First-principles data

Crystal; Symmetry; System; Theory; Calculated band gap [eV]; expt.
Cu3Au-type HfIr₃; -; +1.5% shear strain between [001] and [110]; HSE06; 0.00; -
double perovskite Sr₂AlNbO₆; -; -0.5% biaxial strain in the (110) plane; GLLB-SC; 5.45; -
TaNbGe; Fmmm; -1% uniaxial strain along [001]; HSE06; 0.00; -
rhombohedral AgRhS₂; #166; -; PBEsol; 0.58; -
Pd2AlSn3; Pn-3m; -; HSE06; 0.00; -
tetragonal BaAg₂AuZn; #107; -; MS-B86bl; 0.00; -
tetragonal LaYGeMoO₈; #82; -; AM05; 2.61; -
MgB2SeS3; Cm; -; HSE06; 2.81; -
Mg2Pb4S5Se; Pmm2; -; HSE06; 1.08; -
zinc-blende MgSe; F-43m; +0.75% biaxial strain in the (111) plane; HSE06; 3.54; unstrained MgSe (zinc blende, F-43m): band gap 4.05 eV (300 K)
orthorhombic Li₂GeSe₃; #44; +2% biaxial strain in the (001) plane; DD-RSH-CAM; 2.12; -
post-perovskite MgGeO3; Cmcm; -; DD-r²SCANH+SOC; 6.20; MgGeO3 (Pbca): optical gap 5.68 eV (polycrystal, 295 K, diffuse reflectance)